formula & symmetry & functional & result & measured \\
\hline
ordered Sr0.5Ca0.5O & R-3m & HSE06 & calculated least direct gap 5.20 eV; density 4.30 g/cm³; energy above competing phases 27 meV/atom & - \\
sodium bismuth hydride Na5Bi2H & Amm2 & r²SCAN & calculated least direct gap 0.40 eV & - \\
NaHSe & P6_3mc & HSE06 & calculated least direct gap 3.49 eV & - \\
potassium zinc telluride K2ZnTe2 & Ibam & r2SCAN+rVV10 & calculated least direct gap 2.51 eV & band gap = 3.0 eV (powder, optical) \\
Li2CaSiO4 & I-42m & HSE06 & calculated least direct gap 7.72 eV & - \\
Ga3SbSe2Br2 & Imm2 & HSE06+D3 & calculated least direct gap 1.70 eV; density 4.82 g/cm³; energy above competing phases 40 meV/atom & - \\
potassium iridium telluride KIrTe2 & P-3m1 & HSE06 & calculated least direct gap 1.86 eV & - \\
sodium silver tungsten selenide NaAgWSe4 & I222 & HSE06 & calculated least direct gap 1.66 eV & - \\
cesium palladium fluoride Cs2PdF6 & Fm-3m & HSE06 & calculated least direct gap 4.68 eV & - \\
NaSbP2S6 & Pc & HSE06 & calculated least direct gap 2.25 eV; calculated band gap with spin-orbit coupling 2.18 eV & - \\
Rb3OCl & Cmcm & HSE06 & calculated least direct gap 2.17 eV & - \\
K2GaAlSi2 & P-6m2 & HSE06 & calculated least direct gap 1.05 eV & - \\